First-principles data

| Formula | Symmetry | Theory | Average volume per atom [Å^3/atom] | experiment |
|---|---|---|---|---|
| PdBiAs | P213 | PBEsol | 21.3 | - |
| BeZnS$_{2}$ | Cm | PET-MAD-S 1.6 (machine-learned potential) | 17.0 | - |
| CrCo$_{8}$ | I4/mmm | r2SCAN | 10.9 | - |
| RbK5As2 | P3m1 | r2SCAN | 38.1 | - |
| Ru2Ni3Si5 | Cmmm | MACE-MPA-0 (machine-learned potential) | 11.8 | - |
| NiO | I4/mmm | vdW-DF | 9.9 | NiO (Fm-3m): volume 9.12 Å³/atom (diffraction) |
| ZrS$_{2}$ | Fd-3m | PET-OMAD-S (machine-learned potential) | 22.6 | - |
| Cs$_{2}$NiBi$_{2}$ | Cmcm | r2SCAN | 39.9 | - |
| Cd$_{4}$Se$_{3}$Te | Cm | LDA | 29.0 | - |
| Ti8Fe6IrRh | I4/mmm | PBEsol | 13.0 | - |
| Ga2SeSTe | #9 | PET-MAD-S 1.6 (machine-learned potential) | 27.4 | - |
| Zr$_{8}$Cu | I4/mmm | PET-OMat-S (machine-learned potential) | 21.8 | - |
| Co5NiAl6 | P2/m | PBEsol | 11.3 | - |
| BeZn$_{3}$Te$_{2}$S$_{2}$ | Cmm2 | r2SCAN | 22.2 | - |
| Rb$_{2}$TeSe$_{2}$ | Cmc2$_{1}$ | MACE-MPA-0+D3(BJ) (machine-learned potential) | 35.2 | - |
| TiGeN$_{2}$O | Cc | HSE06 | 15.3 | - |